Calculated properties

| Formula | Symmetry | System | Method | Remark | Result | measured |
|---|---|---|---|---|---|---|
| Sc2SbTe (1 1 0) surface | P4/mmm, tetragonal | t_film = 5.8 Å | r²SCAN | doubtful | WF 3.76 eV | - |
| MgGa12 | Im-3, cubic | - | LAK | - | DOS within ~0.4 eV of E_F 0.340 states/eV per atom | - |
| La3Te2S | P-3m1, trigonal | neutral La vacancy defect (next to 6 Te), cell size N_atoms = 24 | PBEsol | - | DOS within ~0.4 eV of E_F 0.527 states/eV per atom | - |
| Td-tungsten ditelluride | - | 2D form, 1L | rVV10 | - | calculated band-gap energy 0.00 eV | WTe2 (1T' monolayer, Pmn21): band gap = 0.06 eV (monolayer, film, doped, ARPES) |
| MgRhPdZn (1 1 0) surface | F-43m, cubic | t_film = 8.6 Å | HSE06 | doubtful: it includes the strain energy of another functional's geometry | E_surf 1.49 J m-2 | - |
| Ti2Pd3 (0 1 0) surface | Cmcm, orthorhombic | t_film = 9.4 Å | PBEsol | - | DOS within ~0.4 eV of E_F 0.991 states/eV per atom | - |
| Mn3Fe6CoPt2 | Pmm2, orthorhombic | neutral Mn vacancy defect (site 1 of 3), cell size N_atoms = 48 | r²SCAN | - | DOS within ~0.4 eV of E_F 0.733 states/eV per atom; spin polarization near the Fermi level -47.67 %; total spin magnetic moment of the cell 114.8 μ_B; largest atomic spin magnetic moment 3.464 μ_B | - |
| Cu2InGaSe2Te2 (1 0 0) surface | C2, monoclinic | t_film = 14.7 Å | HSE06 | - | mean distance to the closest neighbouring atom 2.498 Å; z_max − z_min of the slab's atomic positions 15.05 Å; shortest nearest-neighbor distance 2.338 Å | - |
| IrGaO4 | I41md | neutral O interstitial, 24-atom cell | r2SCAN+D3(BJ) | - | DOS within ~0.4 eV of E_F 0.416 states/eV per atom | - |
| AlSiO3 | P-31m, trigonal | - | r²SCAN | - | hole effective mass (harmonic mean over directions) 0.893 m0 | - |
| PbBi3Fe3TiO12 | P1, triclinic | neutral Bi vacancy defect (site 2 of 3), cell size N_atoms = 40 | N12-SX | not the ground state | calculated maximum gap around the Fermi energy 1.626 eV; calculated gap between the highest occupied and lowest unoccupied levels 1.626 eV; total spin magnetic moment of the cell 27 μ_B; largest atomic spin magnetic moment 4.015 μ_B | - |
| Mg3ZnAl | C2/m, monoclinic | - | LDA | - | DOS within ~0.2 eV of E_F 0.312 states/eV per atom | - |
| Ca4Zn2N2BiSb | Pm, monoclinic | - | HSEsol | - | calculated band-gap energy 0.58 eV | - |
| Sc4AuAg2In | R-3m, rhombohedral | neutral Au vacancy defect, 32-atom simulation cell, with respect to the elemental phases | r2SCAN+SOC | doubtful: it includes the strain energy of another functional's geometry | formation enthalpy 2.90 eV | - |
| CuHfNS (11-20) surface | R-3m, rhombohedral | t_film = 9.0 Å | r2SCAN+D3(BJ)-ATM | - | valence band maximum below the vacuum level 5.17 eV | - |
| Ti3Zn2Ga | Cmmm | (100) surface, 5.9 Å film | PBEsol | - | E_surf 1.91 J m-2 | - |